DFT results

| Formula | Symmetry | Case | experiment | Functional | Remark | Result |
|---|---|---|---|---|---|---|
| MgGa$_2$SnAs$_4$ | I$\bar{4}$2m, tetragonal | - | - | SCAN | - | computed widest gap in the density of states around E$_F$ 0.577 eV; computed energy gap between occupied and unoccupied states 0.577 eV |
| Sr2SnO4 | P42/ncm | Lu substituting for Sr, 1 in 8 | undoped Sr2SnO4 (Cmce): optical gap = 4.6 eV (roughly, at an unstated temperature, by optical absorption) | r2SCAN | - | computed widest gap in the density of states around E$_F$ 3.081 eV; computed energy gap between occupied and unoccupied states 0.000 eV |
| BaZrO3 | Imma | Bi substituting for Zr, 1 in 8 | undoped BaZrO3 (cubic perovskite, Pm-3m): band gap = 5.3 eV | HSE06 | doubtful | computed widest gap in the density of states around E$_F$ 1.588 eV; total spin magnetic moment of the cell 0.500 μB; largest local magnetic moment (spin contribution) 0.093 μB |
| LiTiIrSi | F$\bar{4}$3m, cubic | neutral vacancy on the Li sublattice (V$_{Li}$), 64 atoms/cell | - | r2SCAN+rVV10 | - | computed widest gap in the density of states around E$_F$ 1.194 eV; computed energy gap between occupied and unoccupied states 0.000 eV |
| ZrP$_2$O$_6$F$_2$ | P$\bar{3}$, trigonal | - | - | DD-RSH-CAM | - | computed widest gap in the density of states around E$_F$ 8.612 eV; computed energy gap between occupied and unoccupied states 8.612 eV |
| RuLaBa2O6 | P-1 | F_O center (site 3 of 3), 1-in-24 replacement | - | HSE06 | not the ground state; doubtful | computed widest gap in the density of states around E$_F$ 1.081 eV |
| scheelite-type LuVO$_4$ | I4$_1$/a, tetragonal | La-for-vanadium substitution (La$_{V}$), 25% La doping | undoped LuVO4 (I41/amd): band gap = 3.79 eV (normal-incidence reflectance maximum) | vdW-DF-cx | - | computed widest gap in the density of states around E$_F$ 1.772 eV; computed energy gap between occupied and unoccupied states 0.431 eV |
| MgPb$_3$S$_4$ | C2/m, monoclinic | As-for-S substitution (As$_{S}$) (site 4 of 5), substituted fraction x = 1/24 | - | HSE06 | - | computed widest gap in the density of states around E$_F$ 0.359 eV; computed energy gap between occupied and unoccupied states 0.000 eV |
| In$_3$P$_2$As | Pm, monoclinic | Sb-for-P substitution (Sb$_{P}$) (site 3 of 4), 6.25% Sb doping | - | r2SCAN | - | computed widest gap in the density of states around E$_F$ 0.580 eV; computed energy gap between occupied and unoccupied states 0.580 eV |
| LiInSi$_2$O$_6$ pyroxene | - | Sb-for-Si substitution (Sb$_{Si}$), substituted fraction x = 1/8 | - | DD-RSH-CAM | doubtful | computed widest gap in the density of states around E$_F$ 3.796 eV |
| CaCu2O4 | I41/a | Lu substituting for Ca, 1 in 4 | - | PBEsol+U | - | computed widest gap in the density of states around E$_F$ 0.664 eV; computed energy gap between occupied and unoccupied states 0.000 eV |
| Sr$_2$TaN$_3$ | C2/c, monoclinic | - | - | r2SCAN | - | computed widest gap in the density of states around E$_F$ 2.897 eV; computed energy gap between occupied and unoccupied states 2.897 eV |
| Ag$_2$RuBr$_6$ | - | 2D sheet | - | HSE12s | - | computed widest gap in the density of states around E$_F$ 0.938 eV; largest local magnetic moment (spin contribution) 1.715 μB |
| In4AlP4As | I-4m2 | - | - | HSE06 | - | computed widest gap in the density of states around E$_F$ 1.489 eV; computed energy gap between occupied and unoccupied states 1.489 eV |
| haradaite (SrVSi$_2$O$_7$) | - | N-for-O substitution (N$_{O}$) (site 4 of 4), substituted fraction x = 1/28 | - | HSE12s | doubtful | computed widest gap in the density of states around E$_F$ 4.062 eV |
| MgTl$_2$SnTe$_4$ | I$\bar{4}$2m, tetragonal | - | - | r2SCAN | - | computed widest gap in the density of states around E$_F$ 0.933 eV; computed energy gap between occupied and unoccupied states 0.933 eV |
| K$_3$Cu$_3$As$_2$ | R$\bar{3}$m, rhombohedral | neutral vacancy on the Cu sublattice (V$_{Cu}$), 32 atoms/cell | - | HSE06 | - | computed widest gap in the density of states around E$_F$ 1.306 eV; computed energy gap between occupied and unoccupied states 0.000 eV |
| monoclinic InVO4 | C2/m | - | - | r2SCAN+D3(BJ) | - | computed widest gap in the density of states around E$_F$ 3.359 eV; computed energy gap between occupied and unoccupied states 3.359 eV |
| NaInSeTe | Cc, monoclinic | - | - | HSE06 | - | computed widest gap in the density of states around E$_F$ 2.183 eV; computed energy gap between occupied and unoccupied states 2.183 eV |
| tetragonal zircon BiVO$_4$ | I4$_1$/amd, tetragonal | P-for-vanadium substitution (P$_{V}$), 25% P doping | - | rVV10 | - | computed widest gap in the density of states around E$_F$ 2.563 eV; computed energy gap between occupied and unoccupied states 2.563 eV |
| Ga3BAs4 | P1 | - | - | DD-r2SCANH | - | computed widest gap in the density of states around E$_F$ 1.029 eV; computed energy gap between occupied and unoccupied states 1.029 eV |
| TiGeO4 | Pmc21 | neutral Ti vacancy, 24-atom cell | - | LDA | - | computed widest gap in the density of states around E$_F$ 1.611 eV; computed energy gap between occupied and unoccupied states 0.342 eV |
| NaH3O2 | Pbca | neutral Na vacancy, 48-atom cell | - | LC-ωPBE | - | computed widest gap in the density of states around E$_F$ 5.270 eV; computed energy gap between occupied and unoccupied states 5.124 eV; total spin magnetic moment of the cell 1 μB |
| Mg$_2$CdZnSe$_4$ | P3m1, trigonal | Al-for-Cd substitution (Al$_{Cd}$), substituted fraction x = 1/4 | - | HSE06 | - | computed widest gap in the density of states around E$_F$ 2.342 eV; computed energy gap between occupied and unoccupied states 0.000 eV |